Calculated properties

* ScGe2BiSe5 in P3m1: DFT-HSE06 calculated band gap 0.0 eV
* In3P2Bi in I-4m2, on the lattice of In3P2Sb: r2SCAN+D3(BJ) calculated band gap 0.0 eV
* rutile SnO2 in P42/mnm, -3% uniaxial strain parallel to [001]: DFT (LDA) calculated band gap 1.1 eV [measured: unstrained SnO2 (P42/mnm): band gap 3.6 eV (300 K, optical)]
* GaAl2P2As in I-4m2: mTASK calculated band gap 2.7 eV
* TiS2 in P21/c: SCAN+rVV10 calculated band gap 0.3 eV [measured: TiS2 (1T, P-3m1): band gap 0.17 eV]
* W5TiN6 in P-6m2: rev-vdW-DF2 calculated band gap 0.0 eV
* TiNb2Si2 in P4/mbm: MS2 calculated band gap 0.0 eV
* AgTaO3 in C2/m: HISS calculated band gap 4.0 eV
* TiF in R-3m, pressurized to 6 GPa: HSE06+D3(BJ) calculated band gap 0.0 eV
* rhombohedral Ni3C, -1% uniaxial strain parallel to [11-20]: PBEsol+DMFT calculated band gap 0.0 eV
* SrCuN in P42/mmc: DFT-HSE06 calculated band gap 0.7 eV
* LiCuGa2Se2S2 in C2: DFT-r2SCAN calculated band gap 1.7 eV